CaSnC$_2$O$_6$ in R-3, biaxially strained by +3% in the (0001) plane, cell otherwise fixed; G0W0+BSE; binding energy of the lowest direct exciton: 1.063 eV; energy of the lowest bright exciton: 5.107 eV; refractive index at 589 nm with excitons: 1.890
BaSrCrSnO$_6$ in F-43m, biaxially strained by -3% in the (001) plane; MACE-MPA-0 (machine-learned potential); energy relative to the unstrained cell: 14.09 meV/atom; mean in-plane stress, positive in tension: -7.590 GPa
ordered Sn$_{1.5}$Ge$_{3.5}$C in Cm; PET-OMAD-S (machine-learned potential) (remark: doubtful: it relaxed to a cell whose proportions differ from the given one's by over 8%); formation energy: 0.42 eV/atom
C$_5$H$_4$P$_2$O$_3$Te$_2$ in P-1; HSE06+D3(BJ); computed band gap: 1.84 eV
Au-Pb-Bi compound AuPbBi in P3m1, biaxially strained by +1% in the (0001) plane; MS0; density of states within about 0.2 eV of the Fermi level: 0.420 states/eV per atom; mean Fermi velocity: 9.495 10⁵ m/s; energy relative to the unstrained cell: 0.560 meV/atom; mean in-plane stress, positive in tension: 0.477 GPa
Sn3S3Se2Te in P3m1, -1.6% biaxial strain in the (0001) plane; BEEF-vdW (remark: doubtful: the average over energy may be far from the value at the Fermi level itself, and can even change the other way); density of states within about 0.2 eV of the Fermi level: 0.161 states/eV per atom
SmTlTe$_2$ (samarium thallium telluride) in R-3m; rMS-RPBEl; density of states within about 0.2 eV of the Fermi level: 1.312 states/eV per atom; mean Fermi velocity: 1.412 10⁵ m/s; spin polarisation near the Fermi level: 84.96 %; largest spin moment on one atom: 5.289 μB
Cs$_4$IrS$_4$ (cesium iridium sulfide) in C2/m, [100] axis strained uniaxially by -1.5%; HLE17 (remark: not the ground state); magnetic moment: 0.33 μB/atom
C$_7$H$_4$Br$_2$O in P2$_1$/m, biaxially strained by +3% in the (010) plane; r2SCAN+D3(BJ); hole mass (harmonic mean over directions): 1.398 m_e; energy relative to the unstrained cell: 1.792 meV/atom; mean in-plane stress, positive in tension: 0.676 GPa
Ag-Pd-Sn compound Ag$_3$Pd$_2$Sn in C2, at p = 7.5 GPa; GGA-PBEsol; volume: 15.8 Å³/atom
Y$_2$Pt$_6$B (yttrium platinum boride) in Fm-3m; r²SCAN; formation energy: -1.05 eV/atom
FeGe$_2$ (iron germanide) in C2/m; r²SCAN (remark: doubtful); formation energy: 0.14 eV/atom
Li$_3$NbO$_4$ (lithium niobium oxide) in I-42m; PET-OMat-S (machine-learned potential) (remark: without LO-TO splitting); highest zone-center phonon: 788 cm-1
CaRu2S5O in Cm; r²SCAN; computed band gap: 0.00 eV
Sc-Fe-Pt compound Sc$_4$FePt in P4/mmm; WC; density of states within about 0.2 eV of the Fermi level: 0.941 states/eV per atom
Cu2CdGeSe2Te2 in C2, -0.8% biaxial strain in the (010) plane; HSE; computed band gap: 0.83 eV
La$_2$WO$_6$ (lanthanum tungsten oxide) in Pmn2$_1$, biaxially strained by -0.75% in the (001) plane; HISS; electron effective mass: 1.40 m_e
CuFeSb in P4/nmm; PET-OMat-S (machine-learned potential); volume: 16.0 Å³/atom
LuFe$_2$O$_4$ (lutetium iron oxide) in R-3m; GGA-PBEsol; volume: 12.0 Å³/atom [experimental value: volume = 12.34 Å³/atom (diffraction)]
Bi$_2$S$_2$Se in R3m; vdW-DF; hole mass (harmonic mean over directions): 0.740 m_e
Fe-Ni-Li compound FeNiLi$_2$ in P4mm; optPBE-vdW; volume: 13.4 Å³/atom
BaLa4Y4 in I4/mmm; HSE; volume: 37.9 Å³/atom
TiNbN (titanium niobium nitride) in P4/nmm, in the ZrNbN lattice; HSE; density of states within about 0.2 eV of the Fermi level: 0.352 states/eV per atom; shear modulus (Hill average): 71.13 GPa; Young's modulus (Hill average): 179.6 GPa; elastic constant C11: 217.4 GPa; elastic constant C12: 22.38 GPa; elastic constant C13: 106.4 GPa
CO$_2$ in Pnma, at p = 1 GPa; rVV10; lowest optical phonon at the zone centre (negative if imaginary): 52.56 cm⁻¹